With r2SCAN meta-GGA, we obtain for the Rh-Bi compound RhBi$_{4}$ (Im$\bar{3}$m) a magnetic moment per atom of 0.00 Bohr magnetons per atom.
Calculations on AlB2-type GdB$_{2}$ with r2SCAN meta-GGA yield a formation energy per atom of -0.52 eV/atom.
With r2SCAN meta-GGA, we obtain for Re2B3 (R-3m) a modulus of rigidity of 180 GPa and a Young's modulus of 461 GPa.
Calculations on the (131) facet of Au-Zn compound Au$_{5}$Zn (Cmmm) with r2SCAN meta-GGA yield an E$_{surf}$ of 0.88 J m-2.
Calculations on Cu$_{9}$O$_{10}$ (P$\bar{1}$) with r2SCAN+U+rVV10 yield a bulk elastic modulus of 123 GPa.
With r2SCAN meta-GGA, we obtain for RbCuS$_{2}$H$_{2}$ (C2) a magnetic moment per atom of 0.00 Bohr magnetons per atom.
Calculations on neodymium nickel oxide (Nd$_{2}$NiO$_{4}$) (Immm) with r2SCAN+U (remark: 4f moments left out) yield a magnetic moment per atom of 0.00 Bohr magnetons per atom.
Calculations on rubidium bismuth oxide (RbBiO$_{3}$) (R$\bar{3}$) with the study of doping limits (r2SCAN, against HSE06's band edges) yield a lowest Fermi level attainable by p-type doping, referenced to the VBM of 1.84 eV and an n-type doping limit below the CBM of -1.26 eV.
Experimentally, SnCdLi2S4 (Pmn21) has a volume of 22.48 Å³/atom (296 K, diffraction). With r2SCAN meta-GGA, we obtain for wurtz-stannite SnCdLi$_{2}$S$_{4}$ an atomic volume of 22.8 Å^3/atom.
Calculations on the Ni-Ga-Al compound Ni$_{4}$GaAl$_{3}$ (P6/mmm) with r2SCAN meta-GGA yield a theoretical band gap of 0.00 eV.
With r2SCAN meta-GGA, we obtain for the (02-21) surface of Pd4Ge3As9 (R3) (remark: on the GeAs3 side of (02−21), with the saddle 0.34 eV below the gas) an energy barrier for dissociating gaseous H$_{2}$S on the surface (r²SCAN) of 0.00 eV.
With r2SCAN meta-GGA, we obtain for the (11$\bar{2}$0) facet of titanium vanadium molybdenum nitride (TiVMoN$_{3}$) (P$\bar{6}$) an E$_{surf}$ of 2.94 J m-2.